Calculated properties

* W2CrTaC3 (space group R3m): r2SCAN atomic volume 11.0 Å^3/atom
* Rb2Pt3S4 (space group Fmmm), -3% biaxial strain in the (001) plane: LDA atomic volume 22.6 Å^3/atom; vs measured: unstrained Rb2Pt3S4 (Fmmm): volume 25.59 Å³/atom (diffraction)
* CdNb5 (space group Cmmm): HSE06 atomic volume 18.2 Å^3/atom
* In2MgSeSTe2 (space group Cm): MACE-MPA-0+D3(BJ) (machine-learned potential) atomic volume 30.9 Å^3/atom
* GaAlTe3 (space group Cmc21): rev-vdW-DF2 atomic volume 29.5 Å^3/atom
* Re2NbS4Se2 (space group P3m1): rev-vdW-DF2 atomic volume 20.0 Å^3/atom
* Al3S4 (space group Fd-3m): r2SCAN atomic volume 18.0 Å^3/atom
* GaNa2BO4 (space group I-4): PBEsol atomic volume 10.7 Å^3/atom
* In3CuLu4 (space group P4/mmm), +0.8% biaxial strain in the (001) plane: PET-MAD-S 1.6 (machine-learned potential) atomic volume 23.2 Å^3/atom
* Pt2CoTi3Si3 (space group P3m1): PET-OMAD-S (machine-learned potential) atomic volume 16.0 Å^3/atom
* Al3Ni3Ru2Si2 (space group Amm2), +3% biaxial strain in the (001) plane: HSE06 atomic volume 12.4 Å^3/atom
* Cd3Zn2Se3Te2 (space group Cm), -2.25% uniaxial strain along [100]: r2SCAN atomic volume 28.4 Å^3/atom
* NiPd2Fe3 (space group C2/m), at 9 GPa: MACE-MPA-0 (machine-learned potential) atomic volume 12.6 Å^3/atom
* PtCuF4 (space group Immm), -1.5% uniaxial strain along [100]: PET-OMat-S (machine-learned potential) atomic volume 13.6 Å^3/atom
* ZnMg2As2 (space group Ibam): PET-OMat-S (machine-learned potential) atomic volume 20.2 Å^3/atom
* Cd2Cu2PAs (space group P-6m2): r2SCAN atomic volume 17.8 Å^3/atom